Simulation summary

At the TM level, a neutral Hg-on-Zn antisite defect (HgZn) in ordered Hg₀.₅Zn₀.₅S (space group R3m, rhombohedral) (28-atom simulation cell, with respect to the elemental phases) (remark: doubtful: it includes the strain energy of another functional's geometry) shows a defect formation energy of 1.1 eV.
According to OFR2, substitutional Cd on the Pb site (CdPb) in lead dioxide (space group Pnma, orthorhombic) (doped with 6.25% cadmium) has a density of states within about 0.4 eV of the Fermi level of 0.708 states/eV per atom.
At the LDA level, a neutral K-site vacancy (VK) in B1 potassium chloride (32 atoms/cell) (remark: doubtful: the moment doesn't fit the electron count, so bands are partly filled on this k-mesh) shows a net spin moment of the cell of 0.855 μB and a largest spin moment on one atom of 0.113 μB.
According to BLYP, a neutral Zn-site vacancy (VZn) in MnO₆Ti₂Zn (space group R3, rhombohedral) (40 atoms/cell) has a calculated widest gap near the Fermi level of 0.698 eV and a calculated gap between filled and empty levels of 0.000 eV.
According to LDA, Rh₃Zn₂Zr (space group P3̄m1, trigonal) has a density of states within about 0.4 eV of the Fermi level of 0.377 states/eV per atom.
At the HSE12 level, a (110) slab of BaGaPd (space group P2₁3, cubic) (slab thickness = 9.6 Å) shows a work function of 2.2 eV.
According to HSE06, a (100) slab of Cu₂La₃Zn₇ (space group C2/m, monoclinic) (slab thickness = 4.4 Å) has a work function of 3.1 eV.
At the RS-DDH level, hexagonal La2O3 (space group P-3m1) shows a calculated widest gap near the Fermi level of 5.838 eV and a calculated gap between filled and empty levels of 5.838 eV. Experimentally, it has a band gap of 6.0 eV.
At the r2SCAN+SOC level, a neutral Po-site vacancy (VPo) in La₄PoTe₃ (space group Pm3̄m, cubic) (32 atoms/cell) shows a density of states within about 0.4 eV of the Fermi level of 0.733 states/eV per atom.
According to HSE06, substitutional Co on the Ni site (CoNi) (site 2 of 2) in Ni₆SnZn (space group P6̄m2, hexagonal) (substituted fraction x = 1/18) (remark: doubtful: the cells may be in different spin or electronic states, so their differences needn't come from the stated change) has a density of states within about 0.4 eV of the Fermi level of 0.236 states/eV per atom, a spin polarisation near the Fermi level of -8.69 %, a net spin moment of the cell of 13.15 μB and a largest spin moment on one atom of 2.169 μB.
According to PBEsol, Nb6CoRh (space group Pm-3) has a bulk modulus of 213 GPa.
At the GAM level, U3ReO12 (space group Im-3m) shows an energy of formation of -2.3 eV per atom.
At the vdW-DF3-opt2 level, Cl₄CsK₂Rb (space group P2/m, monoclinic) shows a calculated widest gap near the Fermi level of 4.798 eV and a calculated gap between filled and empty levels of 4.798 eV.
According to HSE06, the (001) surface of monoclinic NaSbS2 (space group C2/c) (5.7 Å film) has a calculated band gap of 1.9 eV. Experimentally, NaSbS2 (C2/c) has an optical gap of 1.73 eV (at room temperature, by diffuse reflectance, on a powder).
At the r2SCAN level, a neutral native Ge interstitial (Geᵢ) in Cd₄GeO₁₆Sn₅ (space group P1̄, triclinic) (26-atom simulation cell, with respect to the elemental phases) shows a defect formation energy of 1.3 eV.
According to HSE06, Al₃Cu₃Ir₂ (space group P3m1, trigonal) has a density of states within about 0.4 eV of the Fermi level of 0.285 states/eV per atom.
At the r2SCAN-L level, substitutional Co on the Ni site (CoNi) in Nb₃Ni (space group Pm3̄n, cubic) (substituted fraction x = 1/8) shows a density of states within about 0.4 eV of the Fermi level of 1.129 states/eV per atom.
According to r2SCAN, a (100) slab of cobalt monosilicide (space group Pnma, orthorhombic) (slab thickness = 10.6 Å) has a density of states within about 0.2 eV of the Fermi level of 0.427 states/eV per atom, a spin polarisation near the Fermi level of -9.11 % and a largest spin moment on one atom of 1.347 μB.
At the HSE06 level, Au substituting for Cd (site 1 of 2) in Cd3ZnO4 (space group Pmn21) (1 in 12) shows a calculated widest gap near the Fermi level of 1.080 eV, a calculated gap between filled and empty levels of 1.080 eV, a net spin moment of the cell of 1 μB and a largest spin moment on one atom of 0.335 μB. When undoped Cd3ZnO4 (alloy, Fm-3m) is measured, the optical gap is 2.8 eV.
According to PBEsol, AlCu₂NbRh₂Ti₂ (space group Pmm2, orthorhombic) has a calculated band gap of 0.0 eV.
At the r2SCAN level, a neutral Ir-on-Pt antisite defect (IrPt) in IrPt₃ (space group Pm3̄m, cubic) (32 atoms/cell) shows a mean outward shift of the defect site's first shell of neighbours of -0.021 Å and a largest shift of a host atom of 0.029 Å.
At the TASK level, AsCdCs₂H (space group P2₁/m, monoclinic) shows a calculated smallest direct gap of 2.754 eV.
According to HSE06, ClLaSe (space group Pnma, orthorhombic) has a calculated smallest direct gap of 2.098 eV.
At the r2SCAN+D3(BJ) level, a neutral native Pt interstitial (Ptᵢ) in Pt₃S₂Se₂Te₂ (space group C2/m, monoclinic) (27 atoms/cell) shows a density of states within about 0.4 eV of the Fermi level of 0.265 states/eV per atom.